DFT results

GAM run on SrTe3 (#113) (remark: without LO-TO splitting) finished: highest zone-center phonon frequency = 161 cm⁻¹
PET-OMAD-S (machine-learned potential) run on MgAgCl3 (#162) (remark: without LO-TO splitting) finished: highest zone-center phonon frequency = 301 cm⁻¹
PET-MAD-S 1.6 (machine-learned potential) run on SnGe14Si (#160) (remark: without LO-TO splitting) finished: highest zone-center phonon frequency = 384 cm⁻¹
rVV10 run on CS2 (Cmce), at 2 GPa (remark: without LO-TO splitting) finished: highest zone-center phonon frequency = 1514 cm⁻¹ [measured: CS2 (Cmce) at ambient pressure: highest zone-centre phonon 1530 cm⁻¹ (ATR infrared)]
MACE-MPA-0 (machine-learned potential) run on BaMnWO6 (#149) (remark: without LO-TO splitting) finished: highest zone-center phonon frequency = 738 cm⁻¹
SevenNet-l3i5 (machine-learned potential) run on GaB3N3As (#156) (remark: without LO-TO splitting) finished: highest zone-center phonon frequency = 1128 cm⁻¹
PET-OMat-S+D3(BJ) (machine-learned potential) run on manganese dicyanamide (#136) (remark: not the ground state; without LO-TO splitting) finished: highest zone-center phonon frequency = 2293 cm⁻¹
MACE-MPA-0 (machine-learned potential) run on Rb4MoS4 (#215) (remark: without LO-TO splitting) finished: highest zone-center phonon frequency = 307 cm⁻¹
rigid-ion Morse (force field) run on SrGd2NiO5 (Immm) (remark: without LO-TO splitting) finished: highest zone-center phonon frequency = 814 cm⁻¹
MACE-MPA-0 (machine-learned potential) run on Ba4Sr6NiPd (#47) (remark: without LO-TO splitting) finished: highest zone-center phonon frequency = 138 cm⁻¹
SevenNet-0 (machine-learned potential) run on V2NbCo3 (P4/mmm) (remark: doubtful: it relaxed to a cell whose proportions differ from the given one's by over 8%; without LO-TO splitting) finished: highest zone-center phonon frequency = 193 cm⁻¹
PET-OMat-S (machine-learned potential) run on TiCu2Pt (P4/mmm) (remark: without LO-TO splitting) finished: highest zone-center phonon frequency = 216 cm⁻¹